Computed values

rev-vdW-DF2 run on trigonal W2Se3Te (P3m1), vanadium on the tungsten site (next to 6 Se), 12.5% V doping finished: a = 3.369 Å, lattice parameter c = 13.17 Å, average of the 6 shortest interatomic distances from the doping site = 2.508 Å, relative change in volume per atom = -0.763 %
vdW-DF-cx run on TiNiSi2 (Pmn21), (100) surface, 3.8 Å film finished: density of states within about 0.2 eV of the Fermi energy = 0.623 states/eV per atom
DFT-HSE06 run on (010)-oriented monoclinic PdSeS surface (P21/c), 11.4 Å thick finished: electron affinity χ = 4.7 eV
DFT-PBE run on LaSO (Cmce) finished: ΔE_f = -2.7 eV per atom
PBE+D3(BJ) run on tetragonal gold(I) iodide (AuI) (P42/ncm), tellurium on the iodine site, 25% Te-doped, under +3% (001) epitaxial strain finished: a = 4.398 Å, lattice parameter c = 13.15 Å, average of the 2 shortest interatomic distances from the doping site = 2.567 Å, relative change in volume per atom = -2.402 %
DFT-PBE run on tetragonal silica (SiO2) (I-4), (110) facet, 12.5 Å thick finished: electron affinity χ = 4.4 eV; vs lab value: SiO2 (amorphous): electron affinity = 0.9 eV (298 K)
vdW-DF-C09 run on hexagonal TaSSe (P63mc), 2D sheet, number of layers: 2 (remark: doubtful) finished: WF = 5.7 eV
DFT-r2SCAN run on BaZnAsF (P4/nmm), Te substituting for As, 25% Te finished: a = 4.422 Å, lattice parameter c = 9.135 Å, average of the 4 shortest interatomic distances from the doping site = 2.817 Å, relative change in volume per atom = 4.189 %
DFT-PBEsol run on orthorhombic TiNiGeV (Pmn21) finished: density of states within about 0.2 eV of the Fermi energy = 1.048 states/eV per atom
DFT (LDA) run on Sc3BiS2Se2Te2, 2D sheet finished: conduction-band effective mass = 0.45 m0
DFT-PBEsol run on iron (Fe), (0001)-cut slab, approximately 10 Å thick, with Co on the outermost Fe sites (remark: doubtful) finished: WF = 5.2 eV
DFT-PBEsol run on AuBe (P213), neutral Au vacancy, 32-atom cell, Be-rich (remark: doubtful) finished: ΔE_f = 1.3 eV
LAK run on CuCrO2 (C2/m) finished: largest atomic spin magnetic moment = 2.824 μ_B; vs lab value: CuCrO2 (R-3m): ordered moment = 2.8 μB (for Cr, give or take 0.2, the largest moment of an elliptical helix, at 5 K, by neutron diffraction, on a single crystal)
vdW-DF-C09 run on nickeline (nickel arsenide) finished: V/N = 14 A^3/atom; vs lab value: volume = 14.07 Å³/atom (diffraction)
rigid-ion Morse (force field) run on (001)-oriented B1 zinc oxide surface, 10.7 Å thick finished: surface formation energy = 1.0 J m⁻²
DFT-PBE run on CaCdPb (P-62m), (10-10) surface, 13.3 Å film finished: density of states within about 0.2 eV of the Fermi energy = 0.383 states/eV per atom
DFT-r2SCAN run on galena (lead sulfide) (Fm-3m), (001) facet, 11.8 Å thick finished: electron affinity χ = 2.9 eV; vs lab value: PbS (Fm-3m): electron affinity = 4.6 eV (300 K)
DFT-PBEsol run on InGa5P2As4 (Pm), neutral As-on-Ga antisite (site 5 of 5), 24-atom cell finished: mean radial displacement of the defect's first coordination shell (positive outward) = 0.100 Å, largest displacement magnitude among host-lattice atoms = 0.195 Å
DFT-PBEsol run on trigonal MgCdZnO3 (P3m1), nitrogen on the oxygen site (site 5 of 6), on 1 of 18 sublattice sites finished: a = 3.326 Å, lattice parameter c = 16.51 Å, average of the 4 shortest interatomic distances from the doping site = 2.103 Å, relative change in volume per atom = 0.141 %
DFT-r2SCAN run on monoclinic SnSi2CGe2 (Cm) finished: ΔE_f = 0.3 eV per atom
HSE06+D4 run on orthorhombic Ga2Al2AsP3 (Fmm2) (remark: doubtful: it includes the strain energy of another functional's geometry) finished: E_mix (ref. GaAlAs2 and GaAlP2, both P-4m2) = 3.407 meV per atom
PET-OMat-S+D3(BJ) (machine-learned potential) run on trigonal Hg2ZnS2Se (P3m1) finished: elastic constant C44 = 17.33 GPa, Poisson's ratio (Voigt–Reuss–Hill average) = 0.354, polycrystalline longitudinal sound velocity = 3.429 km s⁻¹, S-wave velocity of the polycrystalline material = 1.628 km s⁻¹, elastic Debye temperature θ_D = 187.1 K
DFT-PBE run on (001)-oriented wolframite-type nickel tungstate surface, 5.0 Å thick finished: largest atomic spin magnetic moment = 1.565 μ_B
LAK run on (110)-oriented 3C-silicon carbide surface (F-43m), 20.1 Å film with H-terminated surfaces finished: electron affinity χ = 3.0 eV
WC run on (110)-oriented gamma''-iron mononitride surface, 10.5 Å thick (remark: doubtful: it includes the strain energy of another functional's geometry) finished: surface formation energy = 1.7 J m⁻²
DFT-PBE run on (110)-oriented tetragonal HfZrZn2 surface (P4mm), 8.7 Å thick finished: surface formation energy = 1.5 J m⁻²
SCAN run on cubic CaCd3 (Pm-3m), neutral cadmium self-interstitial, Cd-rich limit, 32-atom supercell (remark: doubtful: it includes the strain energy of another functional's geometry) finished: ΔE_f = -1.9 eV
PBE+D3(BJ) run on 2H-gallium arsenide (remark: doubtful: it includes the strain energy of another functional's geometry) finished: ΔE_f = -0.3 eV per atom; vs lab value: GaAs (F-43m): formation enthalpy = -17 kcal/mol (298 K)
PBE+rVV10L run on MgSnN2 (R3m), (11-20) surface, 6.8 Å film finished: E_vac − E_VBM = 5.1 eV
DFT-PBE run on (10-10)-oriented rhombohedral LiAg surface (R-3m), 6.8 Å thick finished: surface formation energy = 0.6 J m⁻²
PBE0@PBE run on zinc-blende aluminum phosphide (F-43m) finished: calculated energy gap = 2.9 eV; vs lab value: band gap = 2.5 eV (300 K)
MACE-MPA-0 (machine-learned potential) run on cubic Rb2BiAsO6 (Fm-3m) finished: ΔE_f = -1.2 eV per atom